Simulation summary

[PBEsol] Al5InAs6 in C2, monoclinic, substitutional cadmium impurity at the indium site, 1 in 4: computed largest energy gap near the Fermi level = 1.278 eV, computed HOMO-LUMO gap = 0.000 eV
[HSE06] chalcopyrite CdGeAs2, substitutional tungsten impurity at the germanium site, 1 in 8: computed largest energy gap near the Fermi level = 0.230 eV, computed HOMO-LUMO gap = 0.230 eV, net spin magnetisation per cell = 2 μB, maximum local spin moment = 1.336 μB; vs experiment: undoped CdGeAs2 (I-42d): band gap = 0.57 eV
[rSCAN] scheelite WCaO4: computed largest energy gap near the Fermi level = 4.477 eV, computed HOMO-LUMO gap = 4.477 eV
[r2SCAN+D3(BJ)-ATM] zincblende ZnS in F-43m, cubic, substitutional tantalum impurity at the zinc site, 1 in 27 (remark: doubtful: the moment doesn't fit the electron count, so bands are partly filled on this k-mesh): computed largest energy gap near the Fermi level = 1.626 eV, computed HOMO-LUMO gap = 0.000 eV; vs experiment: undoped ZnS (sphalerite, F-43m): band gap = 3.6 eV
[BEEF-vdW] NiBa3Ge2O8 in P-3m1, trigonal (remark: doubtful): computed largest energy gap near the Fermi level = 1.475 eV
[HSE06] Cd3STe2 in P1, triclinic, substitutional iodine impurity at the tellurium site (site 1 of 4), 1 in 8: computed largest energy gap near the Fermi level = 0.944 eV, computed HOMO-LUMO gap = 0.000 eV
[GW (G0W0@r2SCAN)] ZrSe2Br2 in C2/m, monoclinic, neutral missing selenium atom (site 2 of 2), 30-atom cell: computed largest energy gap near the Fermi level = 2.543 eV, computed HOMO-LUMO gap = 2.543 eV
[r2SCAN] R-phase FeBiO3, substitutional tellurium impurity at the iron site, 1 in 8: computed largest energy gap near the Fermi level = 1.011 eV, computed HOMO-LUMO gap = 0.000 eV